Crystal  Symmetry  System  Theory  Remark  Result  expt.
MnZr2B4  Immm  -  DFT-r2SCAN  -  magnetic moment 0.37 μB per atom  -
GeSi3C3Sn  Cm  -  rSCAN  -  calculated bandgap energy 0.20 eV  -
Al2GaN3  P63mc  (0001) plane strained biaxially by +1%, remaining dimensions unchanged  HSE03  -  calculated lowest direct bandgap 4.217 eV  Al2GaN3 (alloy, P63mc): band gap = 4.87 eV (film, optical transmittance and reflectance)
Ga2MnS2Se2  P1  -  DFT-PBEsol  -  lowest zone-center optical phonon frequency (negative if imaginary) 80.27 cm-1  -
Nb2WVC4  P3m1  -  DFT (LDA)  -  volume per atom 10.4 Å³ per atom  -
Al2GaAs2Sb  I-4m2  -  evGW@r2SCAN  -  calculated bandgap energy 1.90 eV  -
AlNbZrC  P-3m1  -  r2SCAN+D3(BJ)-ATM  -  formation energy from the elements -0.67 eV per atom  -
β1-AlCu3  -  +0.75% uniaxial deformation along [111]  DFT-HSE06  without LO-TO splitting  ω_max(Γ) 282 cm-1  -
Fe2Sb2O7  C2/m  -  HSEsol  not the ground state  largest local spin magnetic moment μ_spin 3.704 μB  -
Cu7Ni  Fm-3m  -  DFT-PBEsol  -  ρ(300 K) 2.6 μΩ-cm  -
LaBa3N4  I4/mmm  -  DFT-HSE06  doubtful: it includes the strain energy of another functional's geometry  formation energy from the elements -0.19 eV per atom  -
CuNCO  Cmcm  -  rev-vdW-DF2  -  hole eff. mass (directional harmonic avg.) 1.117 m₀; Hill shear modulus 12.37 GPa; Hill-averaged Young's modulus 31.14 GPa; isotropic Poisson ratio (VRH) 0.259  -
Mo2ZrN  P4/nmm  -  vdW-DF2  -  formation energy from the elements -0.93 eV per atom  -
Cd3SeTe2  P-4m2  -  Stillinger-Weber (force field)  -  volume per atom 31.8 Å³ per atom  -
AlCo2Pt  I-4m2  -  EAM (force field)  -  Hill shear modulus 51.60 GPa; Hill-averaged Young's modulus 141.0 GPa; elastic stiffness c11 215.8 GPa; elastic stiffness c12 160.5 GPa; elastic stiffness c13 155.0 GPa; elastic stiffness c33 212.9 GPa  -
InBN2  P-4m2  -  BLYP  -  hole eff. mass (directional harmonic avg.) 0.359 m₀  -